DFT results

Tersoff (force field) run on 21R-SiC in R3m, +6.75% shear strain between [11-20] and [1-100] finished: energy relative to the unstrained cell = 26.46 meV/atom, shear stress = 12.04 GPa
PBE run on BiSbSe3, 2D sheet finished: mean distance to the nearest neighbour = 2.863 Å, height between the outermost atoms = 6.998 Å, lattice constant a = 4.123 Å, lattice constant b = 7.155 Å, mean distance from the Se site to its first shell of neighbours = 2.955 Å
optB88-vdW run on CdSn2GeO4 in Cm, at 1.5 GPa finished: electron effective mass = 0.93 m_e
PET-MAD-S 1.6 (machine-learned potential) run on In4PAsSb2 in P3m1 (remark: without LO-TO splitting) finished: highest zone-center phonon = 302 cm-1
PBE run on Ca6Au14NiGe7 in Pm finished: formation energy = -0.5 eV/atom
GFN1-xTB (tight binding) run on InAlP2 in P-4m2, +1% [110] uniaxial strain (remark: without LO-TO splitting) finished: highest zone-center phonon = 365 cm-1
r2SCAN run on wurtzite SiGe in P63mc finished: volume = 21 Å³/atom
PBE run on cubic Ba2BiTaO6 in Fm-3m, +1% uniaxial strain along [111] finished: calculated band gap = 2.7 eV [experiment: Ba2BiTaO6 (R-3): band gap 3.2 eV (film, 40 nm, optical absorption)]
MS2 run on GeSb2Te4, 2D sheet (remark: doubtful) finished: ionization potential = 5.2 eV
PBE run on Sn2GeSiO8 in Cmm2, -2.4% biaxial strain in the (010) plane finished: hole mass (harmonic mean over directions) = 1.619 m_e
HSE06@PBE run on BAs in P-6m2 finished: calculated smallest direct gap = 1.091 eV [experiment: BAs (F-43m): smallest direct gap 4.12 eV (298 K, ellipsometry)]
PBEsol run on CuInSiO4 in I212121, at 3 GPa finished: density of states within about 0.4 eV of the Fermi level = 0.393 states/eV per atom
r²SCAN+D3(BJ) run on AuAlTe2 in P3m1 finished: calculated band gap = 0.0 eV
PBEsol run on MgCoGeO4 in Imma, biaxially strained by +1% in the (010) plane finished: calculated smallest direct gap = 0.780 eV
PBE run on Li2CaGeO4 in I-42m, biaxially strained by -1.5% in the (001) plane finished: hole mass (harmonic mean over directions) = 1.821 m_e, energy relative to the unstrained cell = 2.188 meV/atom, mean in-plane stress, positive in tension = -1.912 GPa
PBEsol run on KLiBi2O6 in R32 finished: lattice constant a = 5.745 Å, lattice constant c = 14.27 Å, density = 6.841 g/cm³, mean distance to the nearest neighbour = 2.154 Å, shortest distance from Bi to its first shell of neighbours = 2.092 Å, longest distance from Bi to its first shell of neighbours = 2.146 Å
PBE run on Ir6GeAs in R-3m (remark: doubtful: it includes the strain energy of another functional's geometry) finished: formation energy = 0.3 eV/atom
PET-MAD-S 1.6 (machine-learned potential) run on In6P5As in C222, (001) biaxial strain, ε∥ = -2.4%, ε⊥ = 0 finished: lowest optical phonon at the zone centre (negative if imaginary) = 55.94 cm⁻¹
PW91 run on beta-cristobalite SiO2 in I-42d, -0.5% biaxial strain in the (001) plane finished: energy relative to the unstrained cell = 0.165 meV/atom, mean in-plane stress, positive in tension = -0.175 GPa
PBEsol run on half-Heusler TiCoAs in F-43m, +1.5% shear deformation between [001] and [110] (remark: without LO-TO splitting) finished: highest zone-center phonon = 297 cm-1
PBE run on GaAl5N6 in P3m1 finished: calculated band gap = 3.5 eV
PET-OMat-S (machine-learned potential) run on cubic perovskite RbPbCl3 in Pm-3m, at 1 GPa finished: volume = 36 Å³/atom
r2SCAN run on Ti3CN2 in C2/m finished: density of states within about 0.4 eV of the Fermi level = 0.337 states/eV per atom
r2SCAN run on Sc5InAlN7 in Cm, biaxially strained by -0.8% in the (001) plane finished: lattice constant a = 13.69 Å, lattice constant b = 3.146 Å, lattice constant c = 7.784 Å, density = 4.971 g/cm³, mean distance to the nearest neighbour = 2.180 Å, shortest distance from Al to its first shell of neighbours = 2.147 Å
r2SCAN run on WSeTe, 2D sheet, uniaxial strain of +6% parallel to the shortest primitive vector (remark: doubtful) finished: density of states within about 0.2 eV of the Fermi level = 0.097 states/eV per atom
r2SCAN run on CSiO4 in I41md, +2.4% [110] uniaxial strain finished: hole mass (harmonic mean over directions) = 2.270 m_e, energy relative to the unstrained cell = 1.673 meV/atom, uniaxial stress, positive in tension = 2.638 GPa
LDA run on α-Ta2C in P-3m1, biaxially strained by -2.4% in the (0001) plane finished: lowest optical phonon at the zone centre (negative if imaginary) = 134.6 cm⁻¹
PET-OMat-S+D3(BJ) (machine-learned potential) run on Al2PAs in Cm finished: volume = 21 Å³/atom
PBEsol run on Fe3Co3Pt2 in Pmmm, +1.5% [100] uniaxial strain finished: density of states within about 0.2 eV of the Fermi level = 0.996 states/eV per atom, spin polarisation near the Fermi level = -56.11 %, largest spin moment on one atom = 2.779 μB, energy relative to the unstrained cell = 1.314 meV/atom
PBE run on Bi2InGaO6 in P-6m2, in the unit cell of Lu2InGaO6 finished: electron effective mass = 0.38 m_e
TPSS run on Al5BN6 in R3, biaxially strained by +1% in the (0001) plane finished: electron effective mass = 0.34 m_e
LDA run on HfFeGe in P-62m finished: magnetic moment = 0.2 μB/atom